We ran GW (G0W0@PBE) on MgCdPbHgSe4 (I-4) and found that its theoretical electronic band gap is 1.78 eV. We ran DFT-PBEsol on Ba2EuCu6Al3 (C2/m) and found that its theoretical electronic band gap is 0.00 eV. When the (110) face of AlIrMnNb (F4̄3m, no. 216) (film thickness 8.6 Å) is calculated with HISS (remark: doubtful), the theoretical electronic band gap is 0.40 eV. When AlB2PAs2 (Imm2) is calculated with HSE12s, the theoretical electronic band gap is 1.32 eV. We ran DFT (LDA) on the (101̄1) face of Ag₄In (R3̄m, no. 166) (film thickness 7.7 Å) and found that its theoretical electronic band gap is 0.00 eV. We ran HSE12s on a thin (110)-oriented layer of BiGdPd (roughly 12 Å in thickness, outermost Gd sites occupied by La) and found that its theoretical electronic band gap is 0.00 eV. When the (100) surface of Ti4CoCu3 (I4mm) (4.3 Å film) is calculated with DFT-PBEsol, the theoretical electronic band gap is 0.00 eV. We ran DFT-r2SCAN on the (100) surface of KHg2AlS4 (I222) (12.8 Å film) and found that its theoretical electronic band gap is 2.30 eV. When BaCo₂Ga₅ (Immm, no. 71) is calculated with DFT-HSE06, the theoretical electronic band gap is 0.00 eV. We ran HSE12+SOC on the (100) face of Br₃ClMgRb₂ (Immm, no. 71) (film thickness 10.0 Å) and found that its theoretical electronic band gap is 4.96 eV. We ran HISS on the (001) face of C₄Nb₂Ti₃ (C2/m, no. 12) (film thickness 19.6 Å) and found that its theoretical electronic band gap is 0.00 eV. We ran HISS+SOC on a 2D form of ClCuSe₂ (P2₁/c, no. 14) (layer count 1) and found that its theoretical electronic band gap is 2.15 eV. Experiment gives bulk ClCuSe2 (P21/c) an optical gap of 1.6 eV (single crystal, 298 K, spectral reflectance). When the (101̄1) face of Cr₈Ru₅ (R3̄m, no. 166) (film thickness 3.9 Å) is calculated with DFT-HSE06, the theoretical electronic band gap is 0.00 eV. We ran DFT-PBEsol on the (101̄1) face of Cu₆Pt (R3̄m, no. 166) (film thickness 10.4 Å) and found that its theoretical electronic band gap is 0.00 eV. When InTe (indium(II) telluride) (C2/m, no. 12) is calculated with vdW-DF2 (remark: doubtful: the k-points may have missed a band edge, or a crossing of bands), the theoretical electronic band gap is 0.22 eV. As measured, InTe (tetragonal TlSe-type, I4/mcm) has a band gap of 0.4 eV (77 K, scanning tunnelling spectroscopy). We ran HSE12s on the (110) face of Au₄Ta (I4/mmm, no. 139) (film thickness 4.1 Å) and found that its theoretical electronic band gap is 0.00 eV. We ran r2SCAN+D3(BJ)-ATM on the (010) face of AsCdSbSn (Cc, no. 9) (film thickness 17.9 Å) and found that its theoretical electronic band gap is 0.60 eV. When NaSr4Ta3O12 (Im-3m) is calculated with DFT-r2SCAN, the theoretical electronic band gap is 3.55 eV. We ran MS0 on the (110) surface of ZrGeO4 (I41/amd) (11.9 Å film) and found that its theoretical electronic band gap is 4.32 eV. We ran DFT-HSE06 on the (10-10) surface of Fe5Si (P-3m1) (13.6 Å film) and found that its theoretical electronic band gap is 0.00 eV. We ran HSEsol+SOC on LaIrGe (P213) and found that its theoretical electronic band gap is 0.00 eV. In the lab, LaIrGe (tI12 (LaPtSi), I41md) shows a band gap of 0 eV (a metal, no gap). We ran DFT-HSE06 on the (110) face of Fr₂Pd₃Te₄ (Fmmm, no. 69) (film thickness 8.9 Å) and found that its theoretical electronic band gap is 0.00 eV. We ran DFT-r2SCAN on InLaRh (P6̄2m, no. 189) and found that its theoretical electronic band gap is 0.00 eV. When the (100) surface of Pt5Cu (C2/m) (17.4 Å film) is calculated with DFT-HSE06, the theoretical electronic band gap is 0.00 eV.